First-principles data

1. WReS₄, atomically thin sheet: MS2 density of states within about 0.2 eV of the Fermi level 0.463 states/eV per atom
2. tetragonal PtHg₂ (space group P4/mmm, no. 123), under uniaxial strain of -1.5% in the [110] direction: WC density of states within about 0.2 eV of the Fermi level 0.341 states/eV per atom
3. LaAgOS (space group P3m1), -0.8% biaxial strain in the (0001) plane: PBE energy relative to the unstrained cell 2.225 meV/atom, mean in-plane stress, positive in tension -1.901 GPa
4. cubic perovskite SRO: PBEsol (remark: doubtful) formation energy -1.85 eV/atom
5. orthorhombic TiSi₂O₆ (space group C222, no. 21), -2.25% biaxial strain parallel to (100), zero out-of-plane strain: PET-MAD-S 1.6 (machine-learned potential) energy relative to the unstrained cell 11.60 meV/atom, mean in-plane stress, positive in tension -5.400 GPa
6. ScTaO4 (space group P-4m2): PBE volume 10.8 Å³/atom
7. HfZrNb2O8 (space group Amm2): MACE-MPA-0 (machine-learned potential) lowest optical phonon at the zone centre (negative if imaginary) 51.95 cm⁻¹
8. orthorhombic Ga₅AlP₆ (space group C222, no. 21), ε_biax = +1.2% in the (001) plane: GFN1-xTB (tight binding) volume 22.6 Å³/atom
9. SnSb₂S₂Te₂, atomically thin sheet, in-plane strain: +1%, biaxial: r2SCAN+rVV10 (remark: doubtful) ionization energy 4.70 eV
10. tetragonal W₃MoO₁₂ (space group P4/mmm, no. 123): AM05 (remark: doubtful: it includes the strain energy of another functional's geometry) formation energy -2.05 eV/atom
11. Ta3Ni20B6 (space group Fm-3m): PBE largest spin moment on one atom 0.000 μB
12. trigonal KCdLuH₆ (space group P3m1, no. 156): optB86b-vdW hole mass (harmonic mean over directions) 0.346 m_e
13. rutile-type ruthenium dioxide: GFN1-xTB (tight binding) volume 10.6 Å³/atom; vs experiment: volume 10.45 Å³/atom (diffraction)
14. Ga4TeSe2S (space group Cm), +2.4% biaxial strain in the (001) plane, other dimensions held: PBEsol mean electron effective mass 0.19 m_e
15. Sr2IrVO6 (space group I4/m), +3% biaxial strain in the (110) plane, other dimensions held: r2SCAN energy relative to the unstrained cell 26.88 meV/atom, mean in-plane stress, positive in tension 11.58 GPa
16. CuCd (space group Fd-3m): PBEsol lowest optical phonon at the zone centre (negative if imaginary) 106.1 cm⁻¹
17. orthorhombic Pb₂ZrSnO₆ (space group Amm2, no. 38), at a pressure of 9 GPa: WC computed band gap 2.56 eV
18. cubic Na₃ScI₆ (space group Fm3̄m, no. 225): PET-MAD-S 1.6 (machine-learned potential) volume 41.1 Å³/atom
19. trigonal PbZn₅S₆ (space group P3m1, no. 156): HSE06+D3(BJ) computed band gap 1.33 eV
20. orthorhombic FePtB (space group Fmmm, no. 69): PW91 net magnetic moment 0.82 μB/atom
21. orthorhombic PtNiSi₂ (space group Pmn2₁, no. 31), under uniaxial strain of +2% in the [100] direction: PBEsol lattice constant a 3.567 Å, lattice constant b 5.295 Å, lattice constant c 5.718 Å, density 9.531 g/cm³, mean distance to the nearest neighbour 2.349 Å, shortest distance from Ni to its first shell of neighbours 2.356 Å
22. trigonal Se₂MoO₉ (space group P3̄m1, no. 164): PET-OMat-S (machine-learned potential) bulk modulus 125 GPa
23. ScInGa2O6 (space group R3): WC formation energy -2.29 eV/atom
24. tetragonal silicon disulfide (space group I4̄2d, no. 122), under uniaxial strain of -4.5% in the [100] direction: LDA lowest optical phonon at the zone centre (negative if imaginary) 119.2 cm⁻¹
25. tetragonal Mo₃Ni₂Si₁₀ (space group I4/mmm, no. 139): PBE volume 14.7 Å³/atom
26. tin diselenide (SnSe₂), atomically thin sheet, in-plane strain: +0.5%, biaxial: HSE06@PBE computed smallest direct gap 1.740 eV
27. hexagonal tin dioxide (SnO₂) (space group P6₂22, no. 180): HSE06 computed smallest direct gap 3.545 eV; vs experiment: SnO2 (P42/mnm): band gap 3.6 eV (n-type)
28. hexagonal iron arsenide (FeAs) (space group P6₃/mmc, no. 194): rSCAN net magnetic moment 0.80 μB/atom
29. O3-sodium cobalt oxide: r2SCAN volume 9.3 Å³/atom
30. tetragonal NaLuO₂ (space group I4₁/amd, no. 141), +2.25% biaxial strain parallel to (001), zero out-of-plane strain: PBE lowest optical phonon at the zone centre (negative if imaginary) 90.58 cm⁻¹, mean electronic relative permittivity 3.651, long-wavelength refractive index (mean over directions) 1.911, birefringence (extraordinary less ordinary index) 0.016
31. trigonal WMo₃S₇Se (space group P3m1, no. 156), ε_biax = +2% in the (0001) plane: PBE+D3(BJ) (remark: doubtful: the gap is so narrow that the bands may be inverted) mean electron effective mass 0.62 m_e
32. rhombohedral InGaSSe (space group R3m, no. 160): PBE+D3(BJ) formation energy -0.56 eV/atom